formula	space group	system	theory	remark	result	observed
ScIn2YN4	P3m1	-	PBEsol	-	stiffness matrix element C13 106.7 GPa; stiffness matrix element C33 104.7 GPa; stiffness matrix element C44 52.33 GPa; ν_VRH 0.357; polycrystalline longitudinal sound velocity 5.466 km/s; polycrystalline shear wave velocity 2.579 km/s	-
scandium aluminum nitride Sc4AlN5	#71	-	PBEsol	doubtful: the gap is so narrow that the bands may be crossed or inverted	theoretical Eg (direct) 0.705 eV	-
delta-MoN	P63mc	-2% uniaxial strain along [0001]	PBEsol	doubtful: the average over energy may be far from the value at the Fermi level itself, and can even change the other way	density of states N(E) averaged over approximately EF ± 0.4 eV 0.383 states/eV per atom	-
cesium bromide CsBr	#194	-	WC	-	bulk modulus B 11 GPa	CsBr (B2 (CsCl-type), Pm-3m): bulk modulus = 15.7 GPa
Ru2Ni2CuAl5 intermetallic	#10	-	PET-OMat-S (machine-learned potential)	-	minimum optical phonon frequency ω_min at the Γ point (imaginary modes negative) 109.0 cm⁻¹	-
vanadium germanide VGe2	#62	-	MACE-MPA-0 (machine-learned potential)	-	atomic volume 15.3 Å³ per atom	-
sodium lanthanum zirconium oxide NaLaZr2O6	#121	-	PBEsol	-	hole conductivity effective mass (directional harmonic mean) 1.201 mₑ	-
CdAs2O6	P-31m	+2% biaxial strain in the (0001) plane	PBEsol	-	atomic volume 11.5 Å³ per atom	unstrained CdAs2O6 (P-31m): volume = 10.91 Å³/atom (293 K, diffraction)
orthorhombic MgSiN2	Pna21	-	CHGNet 0.3.0 (machine-learned potential)	-	atomic volume 10.9 Å³ per atom	-
AlGa3O6	Cm	-	MACE-MPA-0 (machine-learned potential)	without LO-TO splitting	top zone-centre optical mode 729 cm⁻¹	-
In3SbAs2	#156	-	AM05	-	atomic volume 30.5 Å³ per atom	-
FeCr2Se4	Fd-3m	on the lattice of FeCr2S4	HSE06	-	maximum site-projected spin moment 3.147 Bohr magnetons	unstrained FeCr2Se4 (monoclinic, C2/m): ordered moment = 3.4 μB (for Fe, neutron diffraction)
GaInAsSb	#160	[0001] axis strained uniaxially by +3%	LDA	-	a-axis length 4.252 Å; unit-cell edge length c 21.56 Å; calculated density 5.625 g/cm3; mean NN distance 2.546 Å; minimum first-shell coordination distance d_min of In 2.628 Å; first-shell In bond distance (max.) 2.848 Å	-
niobium vanadium carbide NbVC	#156	-	PBEsol	-	atomic volume 12.2 Å³ per atom	-
fcc Cd	-	-	PET-MAD-S 1.6 (machine-learned potential)	-	stiffness matrix element C11 78.55 GPa; stiffness matrix element C12 38.68 GPa; stiffness matrix element C44 -2.51 GPa	-
Ge3Hf3N8	P-6	-	PBE	-	atomic volume 14.9 Å³ per atom	-
NiSnO3	R-3	-	PBE	-	atomic volume 11.5 Å³ per atom	-
Fe7Ni intermetallic	#229	-	EAM (force field)	-	atomic volume 11.7 Å³ per atom	-
tantalum vanadium selenide TaVSe5	#6	pressurized to 1.5 GPa	PBE+D3(BJ)	-	a-axis length 6.211 Å; lattice parameter b 3.641 Å; unit-cell edge length c 7.488 Å; calculated density 6.234 g/cm3; mean NN distance 2.375 Å; minimum first-shell coordination distance d_min of Ta 2.409 Å	-
ruthenium nickel germanide RuNi3Ge4	#6	[001] axis strained uniaxially by +2.4%	PBE	-	density of states N(E) averaged over approximately EF ± 0.2 eV 0.286 states/eV per atom	-
hafnium tantalum zirconium silicide HfTa2ZrSi4	#25	biaxially strained by -1% in the (001) plane	r2SCAN	-	a-axis length 3.011 Å; lattice parameter b 8.421 Å; unit-cell edge length c 5.305 Å; calculated density 9.185 g/cm3; mean NN distance 2.707 Å; minimum first-shell coordination distance d_min of Si 2.674 Å	-
PbMgSSe	#160	pressurized to 2 GPa	r²SCAN+rVV10	-	atomic volume 26.0 Å³ per atom	-
rutile GeO2	-	biaxially strained by +2% in the (100) plane	r2SCAN	-	hole conductivity effective mass (directional harmonic mean) 1.434 mₑ; E_strained − E_unstrained 9.771 meV per atom; half-trace of the in-plane stress tensor (compression negative) 8.675 GPa	-
Li2SbNbO6	R-3	-	HSEsol	-	theoretical Eg (direct) 4.629 eV	-